Simulation summary

At the r2SCAN+U level, hexagonal V$_6$BaO$_{11}$ (P6$_3$/mmc, no. 194) shows a spin moment of V of 1.46 μB. According to r2SCAN+D3, trigonal dilithium hexafluorozirconate has a formation energy of -3.71 eV/atom. At the BEEF-vdW, with its ensemble's spread level, C15 Fe$_2$Gd (Fd$\bar{3}$m, no. 227) shows a formation energy of -0.07 eV/atom. In experiments on it, the formation enthalpy is -34.79 kJ/mol (298 K, solution calorimetry in molten Al). At the PET-OMat (a learned potential that was trained on PBE), at its own relaxed structure and not DFT's level, orthorhombic PdTi martensite shows a formation energy of -0.55 eV/atom. According to r2SCANh, CaGeO3 perovskite (Pnma) has a lattice constant a of 5.265 Å, a lattice constant b of 7.425 Å and a lattice constant c of 5.245 Å. Measurements on CaGeO3 (Pnma) find a = 5.27 Å (single crystal, 295 K, single-crystal XRD, on the paper's own axes). According to optB86b-vdW, NiSO4 (Cmcm) has a volume of 10.6 Å³/atom. Measurements on it find a volume of 10.68 Å³/atom (diffraction). According to BEEF-vdW, monoclinic In$_2$Li$_2$GeS$_6$ (Cc, no. 9) has a lattice constant a of 12.443 Å, a lattice constant b of 7.224 Å, a lattice constant c of 12.397 Å and a cell angle β of 110.06 degrees. Experiment gives it a = 12.165, b = 7.084, c = 12.131 Å (single crystal, 296 K, single-crystal diffraction, on the paper's own axes). At the rev-vdW-DF2 level, A15 AuNb$_3$ shows a net magnetic moment of 0.00 μB/atom.